First-principles data

Within LDA, AsIRa2(11-20) (R-3m, #166) (9.8 Å thick film) is found to have a CBM depth below vacuum of 2.56 eV. TaCo2Al (Fm-3m) was studied in HSE06, where its electronic DOS in a window of about ±0.4 eV centered on the Fermi energy equals 0.160 states/eV per atom and its max. atomic spin moment ms equals 1.348 Bohr magnetons. In experiments on TaCo2Al (Fm-3m), the ordered moment is 0.75 μB (for Co). Within evGW0@r2SCAN, a sheet of Zr4S7Se (Cm) (1 layer) is found to have a calculated minimum direct energy gap of 2.696 eV. A neutral Mo vacancy (V_{Mo}) (site 3 of 3) in Mo3Se6TaTe2 (P1, #1) (24-atom host supercell) was studied in r2SCAN+rVV10, where its electronic DOS in a window of about ±0.4 eV centered on the Fermi energy equals 0.457 states/eV per atom.